At the LDA level, Ge$_{\mathrm{Al}}$ in AlInTe$_{3}$ (space group R3m) (1 out of 7) (remark: doubtful: it includes the strain energy of another functional's geometry) shows a substitution energy of 0.88 eV.

According to optPBE-vdW, RuN2 (space group Pnnm) has a density of states within about 0.2 eV of the Fermi level of 0.429 states/eV per atom.

According to GGA-PBEsol, Lu$_{\mathrm{Ta}}$ in theta-TaN (1 out of 18) has a density of states within about 0.4 eV of the Fermi level of 0.249 states/eV per atom.

At the r²SCAN level, PtCo$_{3}$Sc$_{2}$ (space group R$\bar{3}$m) shows a density of states within about 0.4 eV of the Fermi level of 0.579 states/eV per atom, a spin polarisation near the Fermi level of -33.13 % and a largest spin moment on one atom of 1.644 μB.

According to MS1, the (11$\bar{2}$0) SnPbSSe surface (space group R3m) (10.5-Å-thick slab) (remark: doubtful: the cells may differ in a second way, such as a distortion that only some of them made, so their differences needn't come from the stated change) has an ionization potential of 4.45 eV.

Measurements on undoped AgInTe2 (I-42d) find a band gap of 0.96 eV. According to HSE06, Bi substituting for In in AgInTe2 (space group I-42d) (1 in 10) (remark: doubtful) has a calculated widest gap near the Fermi level of 1.114 eV and a calculated gap between filled and empty levels of 1.114 eV.

According to PET-OMat-S (machine-learned potential), I$_{\mathrm{Br}}$ in Rb$_{2}$SeBr$_{4}$ (space group I4/mmm) (1 out of 16) has a substitution energy of 0.44 eV.

At the MACE-MPA-0 (machine-learned potential) level, TaTeSe$_{3}$ (space group Ama2) shows a bulk modulus of 31 GPa.

At the r²SCAN level, neutral Va$_{\mathrm{Ta}}$ (site 4 of 5) in VTa$_{5}$CN$_{5}$ (space group P3m1) (48-atom supercell) shows a mean outward shift of the defect site's first shell of neighbours of 0.087 Å and a largest shift of a host atom of 0.151 Å.

According to optPBE-vdW, AuHf$_{4}$C$_{2}$P (space group P$\bar{6}$m2) has a density of states within about 0.2 eV of the Fermi level of 0.413 states/eV per atom.

According to GGA-PBEsol, Mn$_{3}$Nb$_{2}$Ge (space group R$\bar{3}$m) has a lattice constant a of 4.814 Å and a lattice constant c of 11.97 Å.

According to GGA-PBEsol, the (11$\bar{2}$0) ordered Cd$_{0.6}$Hg$_{0.2}$Zn$_{0.2}$S surface (space group R3m) (4.1-Å-thick slab) has a surface energy of 0.31 J/m².

According to SevenNet-l3i5 (machine-learned potential), ZnSrAsF (space group P4/nmm) has a volume of 19.7 Å³ per atom.

At the rev-vdW-DF2 level, a sheet of Ga2TeSe (space group P3m1) (1 layer) (remark: doubtful) shows an ionization potential of 5.28 eV.

According to GGA-PBEsol, neutral Sn$_{\mathrm{Ta}}$ (site 1 of 2) in SnTa$_{3}$ (space group P4/mmm) (32-atom supercell) has a density of states within about 0.4 eV of the Fermi level of 0.681 states/eV per atom.

At the HSE06 level, a (110) thin film of Al$_{3}$Pt$_{2}$Rh (~8 Å thick, outermost Al replaced by Ru) shows a net moment of 0.61 μB per atom.

At the r2SCAN+SOC level, Al$_{3}$AuRh$_{2}$Zr$_{3}$ (space group P$\bar{6}$2m) shows a density of states within about 0.2 eV of the Fermi level of 0.322 states/eV per atom.

According to r2SCAN+D3(BJ), Mg$_{2}$BaP$_{2}$O$_{8}$ (space group R$\bar{3}$) (remark: doubtful: it includes the strain energy of another functional's geometry) has an energy of formation of -3.07 eV per atom.

According to HSE06, the (11-20) surface of RbMnVCl6 (space group P312) (12.6 Å film) has a net moment of 0.78 μB per atom.

According to HSEsol, Zn$_{6}$Ti (space group R$\bar{3}$m) has a density of states within about 0.4 eV of the Fermi level of 0.355 states/eV per atom.

According to LDA, ordered Sc$_{0.25}$Ga$_{0.25}$Al$_{0.5}$N (space group Pm) has a calculated band gap of 3.08 eV.

At the r²SCAN level, Ni substituting for Pd (site 2 of 3) in Zr3Pd4 (space group R-3) (1 in 16) shows a lattice constant a of 12.56 Å, a lattice constant c of 5.512 Å, a mean distance from the doped site to its 8 nearest neighbours of 2.826 Å and a change in volume per atom of -0.632 %.

At the HISS level, the (010) Co$_{2}$P$_{2}$O$_{7}$ surface (space group P2$_{1}$/c) (4.8-Å-thick slab) (remark: not the ground state) shows a largest spin moment on one atom of 2.702 μB.

According to r²SCAN, neutral Mg$_{\mathrm{i}}$ in V$_{2}$MgO$_{6}$ (space group C2/m) (27-atom supercell) has a net spin moment of the cell of 2 μB.